DFT results

[HSE] RbPrZnS3 (Pnma): HSE06 maximum zone-center phonon frequency without the non-analytical term correction = 323 cm⁻¹, IR intensity of the strongest mode (HSE06) = 423 km/mol per formula unit, volume-normalised total infrared band strength at the HSE06 level = 14.37 km/mol per Å³, HSE06-calculated ratio of the strongest infrared line's strength to the summed strength of all lines = 20 %, position of the strongest IR peak (HSE06) = 205 cm⁻¹
[HSE] La2BaSe4 (I-42d, tetragonal): HSE06 maximum zone-center phonon frequency without the non-analytical term correction = 171 cm⁻¹, IR intensity of the strongest mode (HSE06) = 408 km/mol per formula unit, volume-normalised total infrared band strength at the HSE06 level = 9.87 km/mol per Å³, HSE06-calculated ratio of the strongest infrared line's strength to the summed strength of all lines = 21 %
[HSE] KH (Cmcm): HSE06 maximum zone-center phonon frequency without the non-analytical term correction = 632 cm⁻¹, IR intensity of the strongest mode (HSE06) = 1034 km/mol per formula unit, volume-normalised total infrared band strength at the HSE06 level = 67.75 km/mol per Å³, HSE06-calculated ratio of the strongest infrared line's strength to the summed strength of all lines = 35 %
[HSE] BiMn2Sr2SbH2 (P4mm, tetragonal): HSE06 maximum zone-center phonon frequency without the non-analytical term correction = 826 cm⁻¹, IR intensity of the strongest mode (HSE06) = 5823 km/mol per formula unit, volume-normalised total infrared band strength at the HSE06 level = 65.01 km/mol per Å³, HSE06-calculated ratio of the strongest infrared line's strength to the summed strength of all lines = 49 %
[HSE06+D3] Ni(OH)2 (P-3m1): HSE06 maximum zone-center phonon frequency without the non-analytical term correction = 3854 cm⁻¹, HSE06-calculated ratio of the strongest infrared line's strength to the summed strength of all lines = 55 %, IR intensity of the strongest mode (HSE06) = 1040 km/mol per formula unit, volume-normalised total infrared band strength at the HSE06 level = 50.46 km/mol per Å³, position of the strongest IR peak (HSE06) = 534 cm⁻¹; vs lab value: highest zone-centre phonon = 3636 cm⁻¹ (beta, brucite type, powder, 300 K, FTIR transmission)
[HSE06+D3] ZnF2 (P-3m1, trigonal): HSE06 maximum zone-center phonon frequency without the non-analytical term correction = 391 cm⁻¹, HSE06-calculated ratio of the strongest infrared line's strength to the summed strength of all lines = 82 %, IR intensity of the strongest mode (HSE06) = 483 km/mol per formula unit, volume-normalised total infrared band strength at the HSE06 level = 15.98 km/mol per Å³, position of the strongest IR peak (HSE06) = 286 cm⁻¹; vs lab value: ZnF2 (rutile, P42/mnm): highest zone-centre phonon = 522 cm⁻¹ (single crystal, B2g, Raman)